Calculated properties

- AlIn2N4Sc [R-3m, rhombohedral]: DD-PBE0 calculated band gap Eg 2.70 eV
- In2Al2SbAs3 [Cm]: vdW-DF-cx calculated band gap Eg 0.26 eV
- GaIn5P4Sb2 [P3m1, trigonal]: HSE06 hybrid DFT calculated band gap Eg 0.00 eV
- Al3GaO6 [Cm, monoclinic]: DD-r2SCANH calculated band gap Eg 7.50 eV; vs expt.: Al3GaO6 (alloy, R-3c): band gap = 7.88 eV (film, XPS energy-loss onset)
- AlIn2N5Y2 [R-3m, rhombohedral]: evGW0@r2SCAN calculated band gap Eg 2.12 eV
- NaAg3ZrSe4 [P-43m]: M08-HX calculated band gap Eg 4.34 eV
- AsBi3Tl4 [P-43m, cubic]: HISS calculated band gap Eg 0.00 eV
- Ba2InO6P [Fm-3m, cubic], +2.25% biaxial strain in the (001) plane, other dimensions held: DD-r2SCANH calculated band gap Eg 2.61 eV
- InGa4Sb2P3 [Cm]: HSE06 hybrid DFT calculated band gap Eg 1.08 eV
- C2GePb2Sn [I-4m2, tetragonal]: HISS calculated band gap Eg 0.00 eV
- GeSi [P-4m2, tetragonal], +2% uniaxial strain along [100]: HSE12s calculated band gap Eg 0.76 eV; vs expt.: Si0.5Ge0.5 (alloy, amorphous): optical gap = 1.43 eV (film, hydrogenated a-Si,Ge:H, about 50 at.% Ge, magnetron sputtered, Tauc plot)
- Bi2Ca5O2 [P4/mmm, tetragonal]: mBEEF calculated band gap Eg 1.01 eV
- Cr2MnTe4 [P-1, triclinic]: HSEsol (remark: doubtful) calculated band gap Eg 0.41 eV
- Ca3Al2S6 [R3]: r2SCAN+rVV10 calculated band gap Eg 2.82 eV
- K3ORb3Se2 [Fmm2, orthorhombic], on the lattice of Rb3K3OTe2: HSE06 hybrid DFT calculated band gap Eg 1.79 eV
- B2 cobalt monosilicide: r2SCAN+rVV10 calculated band gap Eg 0.00 eV
- N2NiPb2 [I4/mmm, tetragonal], on the lattice of Ca2NiN2: DFT-LDA calculated band gap Eg 0.00 eV
- Cl4Cs2RbTl [I4/mmm, tetragonal], +1% uniaxial strain along [001]: r2SCAN0 calculated band gap Eg 5.96 eV
- ILi2O6Y [R-3, rhombohedral], at 4 GPa: HSE12+SOC calculated band gap Eg 5.67 eV
- AlSbTi [P4/nmm, tetragonal]: HSE06 hybrid DFT calculated band gap Eg 0.00 eV
- Ag8SF6 [R-3], +0.5% biaxial strain in the (10-10) plane: HSE06 hybrid DFT calculated band gap Eg 1.12 eV
- CaGeMg [F-43m, cubic]: GW (G0W0 from r2SCAN) calculated band gap Eg 1.20 eV
- HgZnTe2 [P-4m2], +1.5% biaxial strain in the (001) plane: MS2 calculated band gap Eg 0.25 eV
- rock-salt magnesium selenide [Fm-3m, cubic], +1.2% uniaxial strain along [001]: DD-r2SCANH calculated band gap Eg 3.29 eV; vs expt.: unstrained MgSe (zinc blende, F-43m): band gap = 4.05 eV (300 K)